Calculated properties

Experimentally, GeO2 (rutile-type, P42/mnm) has a highest zone-centre phonon of 873 cm⁻¹ (300 K, micro-Raman spectroscopy). At the PBE level, α-PbO2-type GeO2 (Pbcn, #60) (remark: without LO-TO splitting) shows a highest Γ-point phonon frequency of 753 1/cm.
According to SevenNet-l3i5 (machine-learned potential), tetragonal RbKCd2F6 (P4/mmm, #123) has a bulk modulus of 56 GPa.
According to PBEsol, Al2PAs (R3m) (on the lattice of Ga2PAs) has a m_e* of 0.31 mₑ.
At the vdW-DF-C09 level, RuCuAl2 (Cmme) (+2.4% uniaxial strain along [100]) shows a density of electronic states g(E) within roughly 0.2 eV on either side of the Fermi level of 0.519 states/eV per atom, a strain energy of 7.351 meV atom⁻¹ and an applied uniaxial stress (σ > 0 for tension) of 6.737 GPa.
According to MACE-MPA-0 (machine-learned potential), orthorhombic Cd2Sn2S2TeSe (Pmm2, #25) has a volume per atom of 25.9 Å³/atom.
According to PBE, CuAu-ordered Ga0.5Al0.5As (P-4m2, #115) (+2% biaxial strain in the (001) plane) has a strain energy of 5.886 meV atom⁻¹ and a mean in-plane stress σ_∥ (positive = tensile) of 1.991 GPa.
At the PBE level, a freestanding sheet of PbSe (on the lattice of SnSe) (remark: doubtful: a control may not isolate what it is meant to, or may not be quite as described) shows an ionization potential of 4.37 eV.
At the r2SCAN+rVV10 level, a sheet of Zr2Sn2SSe7 (+2.4% uniaxial strain in its plane, at right angles to a shortest lattice vector) shows a density of electronic states g(E) within roughly 0.2 eV on either side of the Fermi level of 0.145 states/eV per atom.